Calculated properties

We ran DFT-PBEsol on TaNi6Tl (space group P4/mmm) (remark: without LO-TO splitting) and found that its highest optical phonon frequency at Γ is 257 cm-1.
When Ga2TeSe (space group P-6m2) (-1.2% uniaxial strain along [11-20]) is calculated with vdW-DF2 (remark: without LO-TO splitting), the highest optical phonon frequency at Γ is 258 cm-1.
When SrMgS2 (space group P4/mmm) is calculated with PET-OMAD-S (machine-learned potential), the Hill-averaged shear modulus GH is 37.96 GPa, the Young's modulus (Voigt–Reuss–Hill average) is 94.09 GPa, the second-order elastic constant C11 is 107.5 GPa, the second-order elastic constant C12 is 49.18 GPa, the second-order elastic constant C13 is 23.10 GPa and the second-order elastic constant C33 is 135.5 GPa.
When manganese germanium nitride (space group P63/mmc) (lattice fixed to that of CoGeN2) is calculated with DFT (LDA), the density of electronic states g(E) within roughly 0.2 eV on either side of the Fermi level is 0.611 states/eV per atom, the spin polarisation near the Fermi level is 11.19 % and the maximum site-projected spin moment is 1.968 Bohr magnetons. As measured, unstrained MnGeN2 (Pna21) has an ordered moment of 3.5 μB (for Mn, 298 K).
We ran HSEsol on TaMoVCrC2 (space group P4mm) (remark: without LO-TO splitting) and found that its highest optical phonon frequency at Γ is 742 cm-1.
We ran r2SCAN+D3(BJ) on AuPSe2 (space group Pm) and found that its a is 5.437 angstrom, its lattice parameter b is 3.431 angstrom, its lattice parameter c is 5.684 angstrom, its theoretical density is 6.517 g cm⁻³, its mean NN distance is 2.228 angstrom and its average nearest-neighbor distance for selenium atoms is 2.242 angstrom.
When LaAlGa2O6 (space group R-3) is calculated with TM, the average volume per atom is 12.5 Å^3/atom.
We ran r2SCAN+D4 on Cd2Zn3S2Te3 (space group R3m) and found that its enthalpy of formation is -0.64 eV per atom.
We ran DFT-PBEsol on TiVAlN (space group P-6m2) and found that its ρ(300 K) is 35.7 micro-ohm cm.
When zinc-blende InP (space group F-43m) (+2% biaxial strain in the (110) plane) is calculated with hybrid DFT (HSE06), the average volume per atom is 26.4 Å^3/atom. As measured, unstrained InP (F-43m) has a volume of 25.41 Å³/atom (diffraction).
When ScZrSn (space group I4mm) is calculated with DFT-PBEsol, the theoretical density is 6.511 g cm⁻³, the mean NN distance is 3.043 angstrom, the a is 3.720 angstrom, the lattice parameter c is 9.393 angstrom and the avg. NN distance at the Sn site (12 neighbors) is 3.177 angstrom.
When Hf2PdSi2 (space group Immm) (at 1.5 gigapascals) is calculated with r2SCAN+D3(BJ), the density of electronic states g(E) within roughly 0.2 eV on either side of the Fermi level is 0.480 states/eV per atom.
We ran DFT-PBEsol on CaGeSeO6 (space group P312) (remark: without LO-TO splitting) and found that its highest optical phonon frequency at Γ is 712 cm-1.
We ran r2SCAN+D3(BJ) on Zn2TiSnO6 (space group R3) and found that its enthalpy of formation is -2.19 eV per atom.
We ran DD-PBE0+SOC on CsNbCl6 (space group R-3) (at 8 GPa) and found that its calculated electronic band gap is 3.56 eV.
We ran PET-OMAD-S (machine-learned potential) on SiGe9 (space group I-4m2) (+0.8% uniaxial strain along [110]) and found that its average volume per atom is 22.5 Å^3/atom.
We ran DFT-PBEsol on B6Si (space group R-3m) and found that its density of electronic states g(E) within roughly 0.4 eV on either side of the Fermi level is 0.145 states/eV per atom and its highest Γ-point phonon frequency of the simulation cell is 987.8 cm-1.
We ran SOGGA on MgHg2Te3 (space group I-4m2) and found that its second-order elastic constant C33 is 49.17 GPa, its second-order elastic constant C44 is 17.35 GPa, its Poisson's ratio (Hill) is 0.359, its longitudinal acoustic velocity (polycrystalline average) is 2.957 km/s, its S-wave velocity of the polycrystalline material is 1.388 km/s and its θD from elastic constants is 143.9 K.
We ran rVV10 on HfPbSe3Te (space group P3m1) ((0001) biaxial strain, ε = +2.4%) and found that its min. optical phonon freq. at Γ (imag. as negative) is 16.02 cm-1.
When YSH (space group P-6m2) ((11-20) biaxial strain, ε = -0.8%) is calculated with PET-OMat-S (machine-learned potential), the strain energy is 1.280 meV/atom and the direction-averaged in-plane stress σip (positive for tension) is -1.769 GPa.
We ran DD-RSH-CAM on Rb2AcBiS4 (space group P2/m) (at 6 gigapascals) and found that its calculated electronic band gap is 3.16 eV.
When CdHgBe2Te4 (space group P3m1) is calculated with DFT (r2SCAN), the a is 4.278 angstrom, the lattice parameter c is 14.50 angstrom, the theoretical density is 6.080 g cm⁻³ and the mean NN distance is 2.584 angstrom.
We ran HSE06+D3 on LaFBr2 (space group P63/mmc) and found that its theoretical density is 4.821 g cm⁻³, its mean NN distance is 2.773 angstrom, its a is 4.205 angstrom, its lattice parameter c is 14.29 angstrom and its avg. NN distance at the Br site (6 neighbors) is 3.118 angstrom.
When Mg2Zn2S3Se (space group Pm) (-0.8% [010] uniaxial strain) is calculated with DFT-PBEsol, the static dielectric constant is 8.0.
When Cu2Sb-type manganese aluminum germanide (space group P4/nmm) is calculated with DFT (r2SCAN), the average volume per atom is 14.8 Å^3/atom. In the lab, MnAlGe (P4/nmm) shows a volume of 15.15 Å³/atom (diffraction).
We ran DFT (r2SCAN) on t-zirconia (+2% [100] uniaxial strain) (remark: without LO-TO splitting) and found that its highest optical phonon frequency at Γ is 646 cm-1. When unstrained ZrO2 (tetragonal, P42/nmc) is measured, the highest zone-centre phonon is 648 cm⁻¹ (powder, Raman spectroscopy).
When MgZn3STe3 (space group Pmm2) is calculated with PET-OMAD-S (machine-learned potential), the enthalpy of formation is -0.56 eV per atom.
We ran PET-OMat-S (machine-learned potential) on HfZr5Al3N3 (space group Cm) and found that its bulk modulus K is 131 GPa.
When AgZnAsO4 (space group I-4) is calculated with DFT (LDA), the average volume per atom is 13.8 Å^3/atom.
When Sn2O3 (space group C2/m) (+1% biaxial strain in the (001) plane) is calculated with GW (G0W0@PBEsol), the calculated electronic band gap is 2.29 eV.
We ran hybrid DFT (HSE06) on Cd4ZnS5 (space group I-4m2) and found that its calculated electronic band gap is 2.27 eV.
When Hg3SSe2 (space group P3m1) (at 2 gigapascals) is calculated with HISS, the average volume per atom is 26.8 Å^3/atom.